Computed values

Crystal	Symmetry	Case	Method	V/N [Å³ per atom]	experiment
Li2MoSe4	Fd-3m	-	PET-OMAD-S (machine-learned potential)	22.6	-
SnZrSe₄	Imm2	-	r²SCAN+rVV10	26.6	-
Bi₂Se₃	R3̄	-	SevenNet-l3i5 (machine-learned potential)	32.9	Bi2Se3 (R-3m): volume 28.38 Å³/atom (diffraction)
Li₂MgSiS₄	I4̄2m	-	r²SCAN-L	19.6	-
SrAs₂Se₃S	P1	P1 site ordering, fraction of unlike pairs = 41%	HSE06	29.4	-
TiAg₂Cl₆	R3̄	-	PET-MAD-S 1.6+D3(BJ) (machine-learned potential)	22.8	-
cinnabar CdTe	-	-	r2SCAN	31.5	CdTe (F-43m): volume 34.01 Å³/atom (diffraction)
Sr₄Li₄As₃P	Pm	at a pressure of 1 GPa	PBEsol	21.7	-